| compound | space group | system | functional | remark | result | experiment |
|---|---|---|---|---|---|---|
| BiSbTe3 | - | freestanding sheet | PBE+D3 | - | electron affinity 4.4 eV | - |
| Ba3O2Se | P-3m1 | on the lattice of Sr3O2Se | PBEsol | - | computed Eg (direct) 1.038 eV | - |
| cubic Sb | Pm-3m, #221 | - | PET-OMAD-S (machine-learned potential) | - | Hill shear modulus 30.76 GPa; Young's modulus (Voigt–Reuss–Hill average) 79.15 GPa; elastic modulus C11 144.7 GPa; elastic modulus C12 20.29 GPa; elastic modulus C44 18.40 GPa; νH 0.286 | Sb (R-3m): shear modulus = 21 GPa (polycrystal), Young's modulus = 78 GPa (293 K), Poisson's ratio = 0.251 |
| Y2ZnSe4 spinel | - | - | HSE06@PBE | - | computed VBM–CBM gap 1.1 eV | - |
| Ru3Ni | Pmmm | at 2.5 GPa | PBEsol | - | electronic density of states near the Fermi level (within about 0.2 eV) 1.194 states/eV per atom; mean Fermi speed 3.809 10⁵ m/s | - |
| orthorhombic CoFe | Cmmm, #65 | ε_[100] = +1.5%, uniaxial | WC | - | electronic density of states near the Fermi level (within about 0.2 eV) 0.899 states/eV per atom; mean Fermi speed 3.636 10⁵ m/s; spin polarisation near the Fermi level -60.52 %; maximum spin magnetic moment on a single atom 2.580 μ_B | unstrained CoFe (Pm-3m): ordered moment = 2.9 μB (for Fe) |
| wurtzite InAs | - | - | SevenNet-l3i5+D3(BJ) (machine-learned potential) | - | Hill shear modulus 20.82 GPa; Young's modulus (Voigt–Reuss–Hill average) 55.35 GPa; elastic modulus C11 83.65 GPa; elastic modulus C12 41.42 GPa; elastic modulus C13 37.13 GPa; elastic modulus C33 87.15 GPa | InAs (F-43m): Young's modulus = 74 GPa; InAs (zincblende, F-43m): shear modulus = 31.4 GPa (isotropic polycrystal average) |
| Ta3Ru2Rh2Co5 | Pmm2 | +1.5% biaxial strain in the (001) plane | PBE | - | lattice constant a 3.820 Å; length of lattice vector b 3.827 Å; lattice parameter c 11.07 Å; volumetric mass density 12.78 g/cm^3; average nearest-neighbor distance 2.644 Å; minimum first-shell distance around Rh 2.645 Å | - |
| InAl2PAs2 | I-4m2 | at 2 GPa | PBEsol | - | mean atomic volume 23 Å³ per atom | - |
| cubic Al3InN4 | Pm-3m, #221 | pressurized to 3 GPa | LDA | - | lattice constant a 4.207 Å; volumetric mass density 5.614 g/cm^3; average nearest-neighbor distance 2.104 Å; minimum first-shell distance around Al 2.104 Å; d_max from Al to its first coordination shell 2.104 Å; dilatation ΔV/V -1.168 % | - |
| PbBiSbTe4 | I-4m2 | at 1 GPa | r2SCAN | - | dilatation ΔV/V -2.389 % | - |
| Ge2PBr | - | sheet, -2.4% uniaxial strain along a shortest lattice vector | PBE | - | E_strained − E_unstrained 3.854 meV per atom; uniaxial stress (tension positive) -2.382 N/m | - |
| hexagonal HfZrN2 | P-6m2, #187 | ε_[1-100] = +0.5%, uniaxial | PBE | - | electronic density of states near the Fermi level (within about 0.2 eV) 0.268 states/eV per atom; E_strained − E_unstrained 0.353 meV per atom; applied uniaxial stress (σ > 0 for tension) 2.131 GPa | - |
| siderite (FeCO3) | R-3c | +1.6% biaxial strain in the (0001) plane | PBEsol | - | mean atomic volume 10 Å³ per atom | unstrained FeCO3 (R-3c): volume = 9.75 Å³/atom (diffraction) |
| BN | - | freestanding sheet | LDA | - | ionization energy 6.1 eV | - |
| zinc-blende AlAs | - | +4.5% [001] uniaxial strain, lateral dimensions fixed | HSE06@PBE | - | computed Eg (direct) 2.058 eV | unstrained AlAs (F-43m): smallest direct gap = 3.1 eV |
| rhombohedral YTiO3 | R-3c, #167 | - | SevenNet-l3i5 (machine-learned potential) | - | mean atomic volume 12 Å³ per atom | YTiO3 (Pnma): volume = 11.47 Å³/atom (127 K, diffraction) |
| chalcopyrite AgGaS2 | I-42d, #122 | - | HSE06@PBE | - | computed VBM–CBM gap 2.2 eV | band gap = 2.73 eV (chalcopyrite, 300 K) |
| Ba2BiVO6 | P4/mmm | - | CHGNet 0.3.0 (machine-learned potential) | - | Hill shear modulus 50.83 GPa; Young's modulus (Voigt–Reuss–Hill average) 131.3 GPa; elastic modulus C11 215.8 GPa; elastic modulus C12 69.78 GPa; elastic modulus C13 45.50 GPa; elastic modulus C33 194.8 GPa | - |
| BaAl2PbO6 | R32 | - | MACE-MPA-0 (machine-learned potential) | - | lowest zone-center optical phonon frequency (negative if imaginary) -134.8 cm^-1 | - |
| HfOTe | P-6m2 | on the lattice of PtOTe | r2SCAN+rVV10 | doubtful: a control may not isolate what it is meant to, or may not be quite as described | electronic density of states near the Fermi level (within about 0.2 eV) 0.032 states/eV per atom | - |
| cubic HfNbC2 | Fd-3m, #227 | - | PBE | - | mean atomic volume 12 Å³ per atom | - |
| orthorhombic OsSnO | Pmn21, #31 | - | PBEsol | without LO-TO splitting | ω_max(Γ) 566 cm^-1 | - |
| 2H delafossite CuAlO2 | - | - | PBEsol+U | - | computed Eg (direct) 3.299 eV | - |